Computed values

Compound; Space group; Case; Functional; Volume [Å³/atom]; experiment
PdCo3; R-3m; -; DFT-PBE; 12.2; -
pyrite PtP2; -; -1.5% biaxial strain in the (001) plane; DFT-r2SCAN; 15.2; unstrained PtP2 (Pa-3): volume 15.40 Å³/atom (diffraction)
Ga5N2As3; Imm2; at 3 GPa; PET-OMat-S (machine-learned potential); 17.6; -
α-quartz SiO2; P3_221; -1% biaxial strain in the (0001) plane; DFT (LDA); 12.1; unstrained SiO2 (P3121): volume 12.58 Å³/atom (diffraction)
Sn3Ge4Se4Te3; R3m; +1.6% biaxial strain in the (0001) plane; SevenNet-0 (machine-learned potential); 28.4; -
RbSn2P3O12; R-3; -; DFT-r2SCAN; 13.4; volume 13.39 Å³/atom (293 K, diffraction)
Hg3S2Te; P3m1; -; SevenNet-0 (machine-learned potential); 30.2; -
LiNiO2; P4/mmm; +0.75% biaxial strain in the (110) plane; SevenNet-0 (machine-learned potential); 8.5; -
δ-NbN; -; -; DFT-PBE; 10.9; volume 10.52 Å³/atom (diffraction)
MnNi2V2O8; Cmce; -; PBE+U; 11.6; -
HfW3S4O4; Cmmm; -; DFT (LDA); 14.4; -
HfZr3C4; Pm-3m; -; DFT-PBEsol; 12.6; -